{"compound": "YbAgPb", "space_group": "P-62m", "method": "r²SCAN", "cell volume per atom [Å^3/atom]": 25.1}
{"compound": "Pt3V2S8", "space_group": "Pbam", "method": "r²SCAN", "cell volume per atom [Å^3/atom]": 19.2}
{"compound": "BiAsTeSe2", "space_group": "R3m", "method": "rev-vdW-DF2", "cell volume per atom [Å^3/atom]": 27.7}
{"compound": "LaAsTe", "space_group": "P21/m", "experiment": "LaAsTe (Pnma): volume 28.05 Å³/atom (153 K, diffraction)", "method": "r2SCAN+D4", "cell volume per atom [Å^3/atom]": 29.2}
{"compound": "Na9H4F5", "space_group": "Immm, no. 71", "method": "HSE06+D3", "cell volume per atom [Å^3/atom]": 12.1}
{"compound": "LiCo2P2", "space_group": "I4/mmm, no. 139", "method": "PBEsol", "cell volume per atom [Å^3/atom]": 12.1}
{"compound": "AlTeBr3Cl4", "space_group": "P213, no. 198", "method": "HSE06+D3", "cell volume per atom [Å^3/atom]": 32.9}
{"compound": "KBaInBr4", "space_group": "Pnma, no. 62", "method": "r2SCAN+rVV10", "cell volume per atom [Å^3/atom]": 35.6}
{"compound": "HfS3", "space_group": "P21/m, no. 11", "method": "HSE06+D3", "cell volume per atom [Å^3/atom]": 19.6}
{"compound": "Y2Br3", "space_group": "C2/m, no. 12", "method": "rev-vdW-DF2", "cell volume per atom [Å^3/atom]": 29.3}
{"compound": "LiHfRh2", "space_group": "Fm-3m, no. 225", "method": "r²SCAN", "cell volume per atom [Å^3/atom]": 14.8}
{"compound": "Al3NbO6", "space_group": "R3m", "method": "r²SCAN", "cell volume per atom [Å^3/atom]": 9.6}